1. SrMgSSe in R3m, No. 160: HSE06+BSE n_BSE(589 nm) 2.561
2. Pd2AuGaSn in P3m1: MACE-MPA-0 (machine-learned potential) cell volume per atom 19.1 Å3/atom
3. Pd2Ni4ZnCd5 in I4/mmm, at 1.5 GPa: HSE12s average DOS within approximately ±0.4 eV of the Fermi level 0.278 states/eV per atom
4. RbCsAg3AuP2 in Cm, No. 8: DFT-PBEsol (remark: doubtful) static dielectric constant 14.2
5. Pd6FeCoAg4 in I4/mmm, No. 139: DFT (r2SCAN) (remark: not the ground state) total magnetic moment per atom 0.54 μB per atom
6. In3BN3P in P3m1, -1% biaxial strain in the (11-20) plane: DFT (r2SCAN) (remark: without LO-TO splitting) highest phonon wavenumber at q = 0 (without LO–TO splitting) 936 cm⁻¹
7. Cr3Rh in Pm-3m: DFT-PBEsol softest optical mode frequency at q = 0 (negative if unstable) 156.7 cm⁻¹
8. Ga2AlPSb2 in Imm2, No. 44: DFT-PBEsol electron band mass 0.25 m_0
9. Mo2WB6 in R-3m, No. 166: AM05 calculated electronic band gap 0.00 eV
10. Y4Te3S4 in C2/m, No. 12, applied [100]–[010] shear of +2.4%: HISS calculated direct gap Eg,dir 2.408 eV
11. nickel metasilicate (NiSiO3) in R-3, No. 148: TASK largest local spin magnetic moment μ_spin 1.695 Bohr magnetons
12. LiO8 in C2: DFT (r2SCAN) unit-cell parameter a 7.718 Å, unit-cell edge length c 4.967 Å, density 2.453 g cm⁻³, β (conventional cell) 127.6 degrees
13. Li4HfS4 in I-42m, No. 121: PBEsol+SOC stiffness matrix element C13 17.71 GPa, stiffness matrix element C33 30.26 GPa, stiffness matrix element C44 11.18 GPa, Poisson's ratio (Hill) 0.279, speed of sound (longitudinal, polycrystalline) 3.926 km s⁻¹, polycrystalline transverse sound velocity 2.173 km s⁻¹
14. Pb3GeSi10 in R3m, No. 160: DFT (r2SCAN) formation energy per atom 0.25 eV atom⁻¹
15. SO2 in P21, at 6 GPa: r2SCAN+D3(BJ) cell volume per atom 13.5 Å3/atom [experimental value: SO2 (Aea2) at ambient pressure: volume 18.45 Å³/atom (143 K, diffraction)]
16. Zr4Fe2Pt2Bi3Sb in C2, No. 5: r2SCAN+rVV10 hole effective mass mh* harmonically averaged over directions 1.147 m_0